Calculated properties

crystal & symmetry & functional & lattice constant a [Å] & lattice constant b [Å] & lattice constant c [Å] & experiment \\
\hline
In2Ba2Se5 & No. 61 & PBE0 & 12.384 & 13.801 & 13.319 & a = 12.225, b = 13.657, c = 13.182 Å (diffraction, on the paper's own axes) \\